DFT results

r2SCAN+D3(BJ) predicts that ordered W0.75Mo0.25S2 (space group Imm2) (at 8 gigapascals) has a calculated direct gap E_g,dir of 1.652 eV. Experiment gives W0.75Mo0.25S2 (alloy, P63/mmc) a band gap of 2.27 eV (1 layer, 300 K, scanning tunnelling spectroscopy).

evGW0@r2SCAN gives Cd4Te2SSe (space group Cm) a calculated direct gap E_g,dir of 1.442 eV.

HSE06+D3 predicts that dimorphite (tetraarsenic trisulfide) (at 1 gigapascals) has a calculated direct gap E_g,dir of 2.658 eV.

B1WC predicts that NaLi2AcBi2 (space group P-3m1) has a calculated direct gap E_g,dir of 1.531 eV.